{"compound": "rhombohedral Ga2S3 (gallium sesquisulfide)", "space_group": "R-3", "method": "r2SCAN", "volume [Å3/atom]": 18.7, "experiment": "Ga2S3 (Cc): volume 21.34 Å³/atom (294 K, diffraction)"}
{"compound": "monoclinic ordered HfI1.5Br1.5", "space_group": "Pm", "method": "LDA", "remark": "doubtful: it includes the strain energy of another functional's geometry", "formation energy per atom [eV atom⁻¹]": -1.46}
{"compound": "monoclinic ZrGeSiO6", "space_group": "P2", "method": "MACE-MPA-0 (machine-learned potential)", "remark": "without LO-TO splitting", "ω_max(Γ) [cm-1]": 979}
{"compound": "hexagonal ThPd2H2", "space_group": "P6/mmm", "method": "r2SCAN", "density ρ [g/cm3]": 10.94, "mean nearest-neighbour (NN) spacing [angstrom]": 1.980, "a-axis lattice constant [angstrom]": 4.661, "c-axis length [angstrom]": 3.606, "mean distance d_avg of the 2 nearest atoms from the Pd site [angstrom]": 1.803}
{"compound": "TiVO4", "space_group": "Pmmm", "system": "-1.5% biaxial strain in the (001) plane, other dimensions held", "method": "PBE", "remark": "doubtful", "strain energy E_s [meV atom⁻¹]": 9.454}
{"compound": "monoclinic Hf5N5O2", "space_group": "C2/m", "method": "PBE", "volume [Å3/atom]": 11.8}
{"compound": "orthorhombic CaPbTi2O6", "space_group": "Pmm2", "system": "-2.25% uniaxial strain along [010]", "method": "PBEsol", "maximum first-shell bond length around oxygen [angstrom]": 1.974, "mean ε_trans [%]": 1.426}
{"compound": "PbGeC2", "space_group": "P-4m2", "method": "PBEsol", "formation energy per atom [eV atom⁻¹]": 0.99}
{"compound": "1T-titanium(IV) selenide", "space_group": "P-3m1", "method": "PBE+D3(BJ)", "remark": "without LO-TO splitting", "ω_max(Γ) [cm-1]": 313}
{"compound": "SiGe", "space_group": "R-3m", "system": "+3% uniaxial strain along [11-20]", "method": "GFN1-xTB (tight binding)", "wavenumber of the lowest-lying optical phonon at the Brillouin zone centre (negative if imaginary) [cm-1]": 69.34}
{"compound": "trigonal ordered Cd0.5Mg0.5Te", "space_group": "P3m1", "system": "-1.6% biaxial strain in the (0001) plane", "method": "PET-MAD-S 1.6 (machine-learned potential)", "volume [Å3/atom]": 33.8}
{"compound": "monoclinic Cs3VGe2O7", "space_group": "C2/c", "method": "PBE+U", "total magnetic moment per atom [μB per atom]": 0.00}